HSE06 run on Rh7Co2 (P-31m), neutral Rh vacancy (next to 2 Co and 10 Rh), 27-atom cell, Rh-rich growth conditions (remark: not the ground state; doubtful: it includes the strain energy of another functional's geometry) finished: E_f = 1.65 eV
LDA+SOC run on HfSnS2Te2 (P2/m) finished: computed VBM–CBM gap = 0.00 eV
LDA run on Mg3SSe2 (Immm), (100) slab, d_slab = 3.8 Å finished: electron affinity χ = 3.75 eV
r2SCAN run on Ti4RhAg, slab model of the (110) surface, roughly 8 Å in thickness, outermost Rh sites occupied by Ir finished: average DOS within approximately ±0.2 eV of the Fermi level = 0.835 states/eV per atom, degree of spin polarisation around EF = 3.98 %, largest local spin magnetic moment μ_spin = 1.190 μ_B
r²SCAN+D3(BJ) run on 6H-ZnS, Hg substituting for Zn (site 1 of 3), 1 out of 24 finished: computed maximum gap around the Fermi energy = 2.491 eV, computed E_LUMO − E_HOMO = 2.491 eV; vs observed: undoped ZnS (6H, P63mc): band gap = 3.84 eV
r2SCAN run on Bi2Se3O10 (C2/c) (remark: doubtful: it includes the strain energy of another functional's geometry) finished: enthalpy of formation = -1.04 eV atom⁻¹
r2SCAN run on InAu2Sb (R-3m), (11-20) slab, d_slab = 6.3 Å (remark: doubtful: the cell's symmetry or starting geometry may have kept it from a lower structure) finished: average DOS within approximately ±0.2 eV of the Fermi level = 0.567 states/eV per atom
HSEsol run on Gd2CuO4 (I4/mmm), (100) slab, d_slab = 7.7 Å finished: magnetic moment = 1.97 μB per atom
PBEsol run on IrNi3Si2 (Pmc21), neutral Si vacancy (next to 4 Ir and 5 Ni), 24-atom supercell finished: average DOS within approximately ±0.4 eV of the Fermi level = 0.644 states/eV per atom
vdW-DF3-opt1 run on Mg4Pd3 (R-3), Cu substituting for Pd, 1 out of 12 (remark: doubtful) finished: average DOS within approximately ±0.4 eV of the Fermi level = 0.376 states/eV per atom
HSE06 run on Fe2CoPt (I-4m2), (100) slab, d_slab = 7.2 Å finished: computed VBM–CBM gap = 0.00 eV
PBE0-1/3 run on Ba2CuTeO6 (C2/m) (remark: doubtful) finished: computed maximum gap around the Fermi energy = 4.885 eV
LDA run on Ba2IrPdIn4 (Amm2) (remark: doubtful: it includes the strain energy of another functional's geometry) finished: enthalpy of formation = -0.51 eV atom⁻¹
HSE06 run on ordered Cd0.8Zn0.2Te (I-4), (100) slab, d_slab = 5.1 Å finished: computed VBM–CBM gap = 2.34 eV; vs observed: bulk Cd0.8Zn0.2Te (alloy, F-43m): band gap = 1.57 eV (300 K, optical transmission cut-on)
rev-vdW-DF2 run on Te4O9 (R-3), As substituting for Te (6-fold site), 1 out of 8 (remark: doubtful) finished: energy of substitution = 1.05 eV
HISS run on CsHg2GaSe4, slab model of the (001) surface, ~9 Å thick, indexed on the ordered crystal's axes, outermost Hg replaced by Cu finished: electron affinity χ = 5.40 eV